Simulation summary

1. Co2Si-type GeNi2: DFT-r2SCAN atomic volume 11.6 Å3/atom
2. Bi4CuDy2Mg2Ni [Pmm2, orthorhombic]: HSE06+D3 atomic volume 23.4 Å3/atom
3. sphalerite SeZn: r2SCAN+rVV10 atomic volume 22.4 Å3/atom [experimental value: volume 22.76 Å³/atom (diffraction)]
4. Ta9In3N4 (tantalum indium nitride) [P-31m, trigonal]: DFT-r2SCAN atomic volume 15.3 Å3/atom
5. CuO40Sc15Se8 [P1, triclinic]: DFT-r2SCAN atomic volume 13.3 Å3/atom
6. Ca2RuCl6 [C2/m]: r2SCAN+rVV10 atomic volume 24.4 Å3/atom
7. Ga2Se5 (gallium selenide) [C2/m, monoclinic]: vdW-DF-cx atomic volume 24.2 Å3/atom
8. Na12Ag3GaCl16 (sodium silver gallium chloride) [Im-3m, cubic]: r2SCAN+rVV10 atomic volume 21.8 Å3/atom
9. Ti-V-Cr-Tc compound TiV2CrTc2 [Cmmm, orthorhombic]: DFT-r2SCAN atomic volume 13.8 Å3/atom
10. CdClHO [P63mc, hexagonal]: r2SCAN+rVV10 atomic volume 14.7 Å3/atom [experimental value: volume 14.87 Å³/atom (diffraction)]
11. La3Sb2Te3 [P63/mcm, hexagonal]: DFT-PBEsol atomic volume 30.8 Å3/atom
12. SrPtO3 [Pnma]: r2SCAN+rVV10 atomic volume 12.4 Å3/atom